{"formula": "AgEuFSe", "sg": "P4/nmm, #129", "case": "uniaxial strain ∥ [110]: +1%", "xc": "PBEsol+U", "calculated band gap [eV]": 0.49, "measured": "unstrained AgEuFSe (P4/nmm): band gap = 2.11 eV (powder, diffuse reflectance spectroscopy)"}
{"formula": "BaS₃Sn", "sg": "C2/m, #12", "xc": "DFT-PBEsol", "remark": "without LO-TO splitting", "top optical phonon [cm⁻¹]": 337}
{"formula": "Ba₂O₃Sr", "sg": "Cmcm, #63", "xc": "mBEEF", "energy of mixing from BaO and SrO in the P63/mmc structure [meV/atom]": 13.57}
{"formula": "Bi₂Nb₃TiV₂", "sg": "I4mm, #107", "xc": "DFT-PBEsol", "volume [Å³ per atom]": 17.9}
{"formula": "PbSSe₂Sn₃Te", "sg": "Pmm2, #25", "xc": "DFT-r2SCAN", "energy of formation [eV per atom]": -0.42}
{"formula": "Cu₂GeHgS₂Te₂", "sg": "Fmm2, #42", "xc": "PET-OMat-S (machine-learned potential)", "energy of formation [eV per atom]": -0.17}
{"formula": "Ba3SrHf2Se8", "sg": "C2", "xc": "DFT-r2SCAN", "highest zone-centre vibration of the computed cell [cm⁻¹]": 249.8}
{"formula": "marcasite-type N₂Ru", "xc": "MACE-MPA-0 (machine-learned potential)", "volume [Å³ per atom]": 9.4}
{"formula": "K₂Li₂SSe", "sg": "Imma, #74", "xc": "DFT-PBEsol", "mean distance from S to its 4 nearest neighbours [Å]": 2.503}
{"formula": "AlAuPd₂", "sg": "P4/mmm, #123", "xc": "DFT-r2SCAN", "energy of formation [eV per atom]": -0.64}
{"formula": "Ta2W2Mo", "sg": "I4mm", "case": "+1% uniaxial strain along [100]", "xc": "DFT-HSE06", "volume [Å³ per atom]": 16.6}
{"formula": "AgCdZr₆", "sg": "Pm3̄, #200", "xc": "MACE-MPA-0 (machine-learned potential)", "longitudinal speed of sound in a polycrystal [km/s]": 4.423, "transverse speed of sound in a polycrystal [km/s]": 2.232, "elastic Debye temperature [K]": 268.9}
{"formula": "Mg₃Y₂Zr", "sg": "P4/mmm, #123", "xc": "DFT (LDA)", "volume [Å³ per atom]": 23.6}
{"formula": "CdTe", "sg": "P4₂/mnm, #136", "xc": "SCAN+rVV10", "energy of formation [eV per atom]": -0.39, "measured": "CdTe (F-43m): formation enthalpy = -100 kJ/mol (metal solution calorimetry)"}
{"formula": "Ir₇Mo", "sg": "Fm3̄m, #225", "xc": "GFN1-xTB (tight binding)", "remark": "without LO-TO splitting", "top optical phonon [cm⁻¹]": 134}
{"formula": "AgInZr₂", "sg": "Cmmm, #65", "xc": "HSEsol+SOC", "density of states within about 0.2 eV of the Fermi level [states/eV per atom]": 0.695, "mean Fermi velocity [10⁵ m/s]": 4.876}
{"formula": "BaAuSi", "sg": "P63/mmc", "xc": "BLYP", "energy of formation [eV per atom]": -0.68}
{"formula": "HfN₂STi", "sg": "I4mm, #107", "case": "biaxially strained by +1% in the (001) plane", "xc": "DFT (LDA)", "lowest optical phonon at the zone centre (negative if imaginary) [cm⁻¹]": 68.22}
{"formula": "CdNaP", "sg": "P4/nmm, #129", "xc": "DFT (LDA)", "remark": "doubtful: the gap is so narrow that the bands may be inverted", "mean electron mass [electron masses]": 0.04}
{"formula": "CrFePt₂", "sg": "I4̄m2, #119", "xc": "DFT-HSE06", "remark": "without LO-TO splitting", "top optical phonon [cm⁻¹]": 230}
{"formula": "Mo₂ReSSe₅", "sg": "Cm, #8", "case": "biaxially strained by -0.8% in the (001) plane", "xc": "r²SCAN+rVV10", "volume [Å³ per atom]": 19.8}
{"formula": "Ag₂BaCl₆Ge", "sg": "R3, #146", "xc": "B3PW91", "calculated band gap [eV]": 4.61}
{"formula": "Hg₂SSe₃Zn₂", "sg": "C2, #5", "xc": "Stillinger-Weber (force field)", "transverse speed of sound in a polycrystal [km/s]": 1.912, "elastic Debye temperature [K]": 219.5}
{"formula": "Hf3Se5Te", "sg": "R3", "xc": "rVV10", "volume [Å³ per atom]": 26.9}